Computed values

SevenNet-0 (machine-learned potential) gives PdGaAl (space group F-43m) a longitudinal sound velocity v_l (polycrystalline) of 4.470 km s⁻¹, a transverse acoustic velocity v_T in polycrystalline form of 1.507 km s⁻¹ and a Debye temperature from elastic wave velocities of 196.2 K.
HSE06+BSE predicts that Ca2SCl2 (space group P-3m1) has a lowest direct exciton binding energy of 1.103 eV, an E_X (lowest bright state) of 4.326 eV and a real part of the complex refractive index at 589 nm with excitonic effects of 1.981.
CHGNet 0.3.0 (machine-learned potential) gives Cu2In (space group Cmcm) (+0.5% biaxial strain in the (001) plane) (remark: without LO-TO splitting) a highest Γ-point phonon frequency of 204 cm⁻¹.
HSE06 gives MgHgS2 (space group P3m1) (+2.25% uniaxial strain along [1-100]) an average volume per atom of 24.5 Å^3/atom.
HISS+SOC predicts that YTi2 (space group R-3m) (on the lattice of YSc2) has a calculated E_gap of 0.00 eV.
HSE06 gives CdNbAu2 (space group P4/mmm) an elastic stiffness constant C13 of 118.5 GPa, an elastic stiffness constant C33 of 167.3 GPa, an elastic stiffness constant C44 of 61.84 GPa, a Poisson's ratio (Voigt–Reuss–Hill average) of 0.366, a longitudinal sound velocity v_l (polycrystalline) of 3.692 km s⁻¹ and a transverse acoustic velocity v_T in polycrystalline form of 1.698 km s⁻¹.
WC predicts that WCuNi2 (space group I-4m2) (remark: doubtful: it includes the strain energy of another functional's geometry) has a formation enthalpy of 0.13 eV/atom.
PET-OMat-S (machine-learned potential) gives Mg2NH (space group R-3m) an average volume per atom of 11.1 Å^3/atom.
N12-SX predicts that Hg5S4Se (space group Cm) has a calculated E_gap of 0.19 eV.
MACE-MPA-0+D3(BJ) (machine-learned potential) gives Se4O9 (space group R-3) (-3% biaxial strain in the (0001) plane) an average volume per atom of 12.8 Å^3/atom.
MACE-MPA-0 (machine-learned potential) predicts that NbMnIrNi (space group Pmmm) (remark: without LO-TO splitting) has a highest Γ-point phonon frequency of 253 cm⁻¹.
BLYP gives D019 Fe3Sn (+0.5% uniaxial strain along [1-100]) a magnetization M of 1.78 μB/atom. In experiments on Fe3Sn (P63/mmc), the net moment is 1.7 μB/atom (at 2 K, by SQUID magnetometry, on a single crystal).
PBEsol predicts that zinc silicon diphosphide (space group P-4m2) has a formation enthalpy of -0.27 eV/atom. As measured, ZnSiP2 (I-42d) has a formation enthalpy of -123.9 kJ/mol.
r2SCANh gives SnSi3 (space group P3m1) a calculated E_gap of 0.57 eV.
PBEsol+U gives Mg2CdZnTe4 (space group P-42m) a lowest optical phonon frequency at Γ (imaginary shown as negative) of 40.62 cm⁻¹, a direction-averaged optical dielectric constant of 7.042, a zero-frequency electronic refractive index (directional average) of 2.654 and a birefringence Δn (n_e − n_o) of -0.030.
r2SCAN gives stannite copper cadmium germanium selenide (-3.6% biaxial strain in the (001) plane) a lowest optical phonon frequency at Γ (imaginary shown as negative) of 45.36 cm⁻¹.
BLYP gives InBN2 (space group P-4m2) a harmonic average of the effective mass of holes over crystal directions of 0.359 m0.
vdW-DF2 predicts that IrRh2 (space group P-3m1) has an electronic density of states near the Fermi level (within about 0.2 eV) of 1.483 states/eV per atom and a mean carrier speed at the Fermi energy of 4.528 10⁵ m/s.
mBEEF gives Ge2Si (space group P-62m) an electronic density of states near the Fermi level (within about 0.2 eV) of 0.448 states/eV per atom.
PET-OMAD-S (machine-learned potential) gives VNbGe4 (space group C2/m) (remark: without LO-TO splitting) a highest Γ-point phonon frequency of 254 cm⁻¹.
r2SCAN gives Cd6Se2TeS3 (space group P1) a transverse acoustic velocity v_T in polycrystalline form of 1.746 km s⁻¹ and a Debye temperature from elastic wave velocities of 192.8 K.
r2SCAN+SOC predicts that HfAgGa (space group P-6m2) has an average volume per atom of 17.8 Å^3/atom.
vdW-DF2 predicts that Na3Ag2AuC6 (space group C2/m) has an average volume per atom of 19.5 Å^3/atom.
PBEsol gives In5N2P2As (space group R3m) an electronic density of states near the Fermi level (within about 0.2 eV) of 0.079 states/eV per atom.
HSE06 predicts that Mn3Ni2 (space group Immm) (remark: doubtful) has an average volume per atom of 14.6 Å^3/atom.
r2SCAN predicts that A15 trivanadium silicide (space group Pm-3n) (-0.8% uniaxial strain along [111]) (remark: without LO-TO splitting) has a highest Γ-point phonon frequency of 356 cm⁻¹.
PBEsol gives Cr3Si-type Ta3Pt a Poisson's ratio (Voigt–Reuss–Hill average) of 0.317, a longitudinal sound velocity v_l (polycrystalline) of 4.568 km s⁻¹, a transverse acoustic velocity v_T in polycrystalline form of 2.367 km s⁻¹ and a Debye temperature from elastic wave velocities of 307.2 K.
SevenNet-0 (machine-learned potential) predicts that Mg2BiSbO6 (space group R-3) has a formation enthalpy of -1.93 eV/atom.
SG4 predicts that RbKSrCaSb2 (space group Pmm2) (remark: doubtful: it includes the strain energy of another functional's geometry) has an excess enthalpy over a mechanical mixture of P4mm RbKCa2Sb2 and P4mm RbKSr2Sb2 of 8.966 meV per atom.
PBEsol predicts that NbVMn2 (space group Fm-3m) has a Poisson's ratio (Voigt–Reuss–Hill average) of 0.310, a longitudinal sound velocity v_l (polycrystalline) of 6.868 km s⁻¹, a transverse acoustic velocity v_T in polycrystalline form of 3.602 km s⁻¹ and a Debye temperature from elastic wave velocities of 514.7 K.
r2SCAN predicts that Cd3Pt6CoNi2 (space group C2/m) has a bulk elastic modulus of 186 GPa.
optB88-vdW gives Ba2RuH6 (space group Fm-3m) an average volume per atom of 14.3 Å^3/atom.